Computed values

We ran HSE06@PBE on a free-standing 2D crystal of ZnI2 (zinc diiodide) and found that its electron affinity (EA) is 3.70 eV. We ran PBEsol on FePt3 (I4/mmm) (remark: not the ground state) and found that its atomic volume is 14.3 Å³ per atom. Measurements on FePt3 (Pm-3m) find a volume of 14.42 Å³/atom (diffraction). When NbWCo10 (P312) (pressurized to 4.5 GPa) is calculated with PBEsol+DMFT, the largest long-lived d-shell local moment in the paramagnetic state is 0.465 μB, the highest instantaneous on-site magnetic moment of the d electrons is 1.731 μB and the m*/m_band is 1.667. We ran r²SCAN on Ba2DyBiO6 (Fm-3m) (pressurized to 6 GPa) and found that its theoretical band gap is 0.00 eV. When GeSn8C (Cm) is calculated with PBEsol, the density is 5.947 g/cm3, the average nearest-neighbor distance is 2.545 Å, the unit-cell parameter a is 22.79 Å, the lattice parameter b is 4.306 Å, the unit-cell parameter c is 6.107 Å and the conventional unit cell angle β is 105.5 degrees. We ran PBEsol on HfZrV4Mo2C6 (Pm) (on the lattice of HfZrTa4Mo2C6) and found that its theoretical band gap is 0.00 eV. When RbCuCrTe2 (I-4m2) is calculated with MACE-MPA-0 (machine-learned potential), the atomic volume is 29.4 Å³ per atom. We ran PBEsol on Li7TaO6 (R3) (applied [0001]–[11-20] shear of +0.75%) and found that its strong-absorption edge at α = 10 × 10⁴ cm⁻¹ is 4.730 eV, its power reflection coefficient at 589 nm is 11.27 %, its real refractive index (589 nm) is 2.010, its k at 589 nm is 0.000, its real refractive index (193 nm) is 1.610 and its k at 193 nm is 0.884. We ran PET-OMat-S (machine-learned potential) on ScNbZn4 (F-43m) and found that its incompressibility is 99 GPa. We ran r2SCAN+D3(BJ) on C24H12B2N4S4 (P-1) (pressurized to 2 GPa) and found that its distance from C to its farthest first-shell neighbor is 1.430 Å and its relative change in volume ΔV/V_0 is -11.30 %. We ran r2SCAN+D4 on C3H6O (P21/c) and found that its E_f is -0.32 eV/atom. When Mn3CoPd2 (P4/mmm) is calculated with PBEsol, the magnetic moment per atom is 2.25 μB per atom. When Ti4N3 (I4/mmm) is calculated with GFN1-xTB (tight binding), the incompressibility is 213 GPa. We ran PBEsol on NbIrCoCu (F-43m) and found that its atomic volume is 13.4 Å³ per atom. We ran HSEsol on AlGaNAs (Pmm2) (ordered, space group Pmm2, 22% unlike pairs) (remark: doubtful: it includes the strain energy of another functional's geometry) and found that its ΔE relative to the Pmm2 ordered structure (44% unlike pairs) is 1.716 meV/atom. When Na2LiRhH6 (P-3m1) is calculated with LDA, the electron effective mass is 0.53 m_0. We ran PBEsol+DMFT on Nb3Co8Pt (P3m1) (pressurized to 12 GPa) and found that its largest long-lived d-shell local moment in the paramagnetic state is 0.334 μB, its highest instantaneous on-site magnetic moment of the d electrons is 1.739 μB and its m*/m_band is 1.462. We ran PBEsol on Co4N (tetracobalt nitride) (Pm-3m) (+2% strain applied along the [001] axis) and found that its density is 8.306 g/cm3, its average nearest-neighbor distance is 1.986 Å, its min. N–1NN distance is 1.826 Å, its distance from N to its farthest first-shell neighbor is 1.871 Å and its average transverse strain is -0.464 %. We ran MS1 on BeAg2SiS4 (C2) (C2 ordering) (remark: doubtful: it includes the strain energy of another functional's geometry) and found that its relative energy E_rel (reference: I-4 ordering) is 94.76 meV/atom. When NbMn8Co3 (P3m1) is calculated with SevenNet-l3i5 (machine-learned potential), the incompressibility is 171 GPa. When SrCu2O2 (I41/amd) (-1% biaxial strain in the (100) plane) is calculated with rigid-ion Morse (force field), the atomic volume is 13.5 Å³ per atom. When BaAl2Ti2O8 (P-3) is calculated with rigid-ion Morse (force field), the incompressibility is 66 GPa. We ran HSE06 on SrCaPd2CuGe3 (P1) (+2% strain applied along the [001] axis) and found that its atomic volume is 20.5 Å³ per atom. When SrCaMg2Ag4 (Pmm2) is calculated with r2SCAN-L, the density of states within about 0.2 eV of the Fermi energy is 0.470 states/eV per atom.